First-principles data

C8H8OSe2 [P-1] was studied in PBEsol+D3(BJ) (remark: doubtful), where its conduction-band effective mass equals 6.47 m₀.
Within HSE, RhCo₄RuMoTa [Amm2] is found to have an electronic density of states near the Fermi level (within about 0.2 eV) of 0.450 states/eV per atom.
Si2C3 [R3m] (at 4 GPa) was studied in rev-vdW-DF2, where its electronic density of states near the Fermi level (within about 0.2 eV) equals 0.141 states/eV per atom.
chalcopyrite AlCuSe₂ [I-42d] was studied in HSE, where its calculated bandgap equals 2.3 eV. Experimentally, it has a band gap of 2.72 eV (298 K, direct).
In4GaAsSb4 [Imm2] was studied in GGA-PBEsol, where its atomic volume equals 32 A^3/atom.
Sn₃Nb₄ [I4/mmm] was studied in vdW-DF3-opt2 (remark: doubtful: it includes the strain energy of another functional's geometry), where its E_form equals -0.1 eV atom⁻¹.
C4Cl4S3 [P-1] (at 2 GPa) was studied in HSE06+D3, where its calculated bandgap equals 3.0 eV.
Bi₂GaTi₃Zr₃ [P-62m] ((0001) in-plane biaxial strain of +1.6%) was studied in LAK, where its calculated bandgap equals 0.0 eV.
Within r²SCAN, Sn₃NiEu [I4mm] is found to have a magnetization M of 1.4 μB/atom.
Co₆WMoTi₈ [I4/mmm] was studied in GGA-PBEsol, where its electronic density of states near the Fermi level (within about 0.4 eV) equals 1.007 states/eV per atom.
Within r²SCAN, CoFe₆Ge [P4/mmm] is found to have an electronic density of states near the Fermi level (within about 0.2 eV) of 0.604 states/eV per atom, a DOS spin polarization near EF of -42.28 % and a maximum spin magnetic moment on a single atom of 2.608 μB.
Within HSE12s, Rb2Cd2PAs [P3m1] (on the lattice of Rb2Ge2PAs) is found to have a calculated bandgap of 0.0 eV.
Within SCAN0, BiAlPb₂O₆ [Fm-3m] (lattice parameters set to Ba₂AlBiO₆ values) is found to have a calculated bandgap of 2.2 eV.
tetragonal TiSrO₃ ((001) in-plane biaxial strain of -2%) was studied in PBEsol0, where its calculated direct gap Eg,dir equals 4.244 eV. Measurements on unstrained TiSrO3 (perovskite, I4/mcm) find a band gap of 3.26 eV (single crystal, 3 K, optical absorption).
Mo₃W₂Ta₃ [Imm2] was studied in PET-MAD-S 1.6 (machine-learned potential), where its E_form equals -0.1 eV atom⁻¹.
Within HSE, LaF3 [P63/mmc] is found to have a calculated bandgap of 9.5 eV. Experiment gives LaF3 (P-3c1) an optical gap of 10.1 eV (295 K, synchrotron VUV absorption edge).
Within r²SCAN, Pb₅SnSe₅Te [P3m1] (remark: doubtful) is found to have a direction-averaged hole mass mh (harmonic mean) of 0.123 m₀.
Within GGA-PBEsol, SrAu2GeO4 [I222] (-3% uniaxial strain along [010]) is found to have an E_strained − E_unstrained of 4.936 meV atom⁻¹ and a uniaxial stress (tension positive) of -3.191 GPa.
Al₅Rh₆Ti [Cmmm] was studied in optPBE-vdW, where its electronic density of states near the Fermi level (within about 0.4 eV) equals 0.515 states/eV per atom.
Ru5Pt2Si2Ge2 [P3m1] (at 20 GPa) was studied in GGA-PBEsol, where its atomic volume equals 13 A^3/atom.
Sn₂As₂Te₅ [P-3m1] ((0001) in-plane biaxial strain of -0.5%) was studied in HSE (remark: doubtful), where its calculated direct gap Eg,dir equals 0.289 eV.
Within SCAN, CO2 [Pa-3] (remark: doubtful: it includes the strain energy of another functional's geometry) is found to have a total energy with respect to the Cmce structure of -8.25 meV atom⁻¹.
In₂PdNi [Pmm2] was studied in GAM, where its atomic volume equals 17 A^3/atom.
ZnAu₂SiS₄ [Pc] was studied in DFT-LDA, where its calculated direct gap Eg,dir equals 2.259 eV.